compound; symmetry; case; theory; result; lab value
hcp lutecium; -; -; r2SCAN; "density of states within about 0.2 eV of the Fermi level 1.655 states/eV per atom; mean Fermi velocity 3.001 10⁵ m/s"; -
clinoenstatite (MgSiO3); P21/c; +3.6% uniaxial strain along [100]; rigid-ion Morse (force field); volume 10.8 Å³ per atom; unstrained MgSiO3 (P21/c): volume 10.41 Å³/atom (diffraction)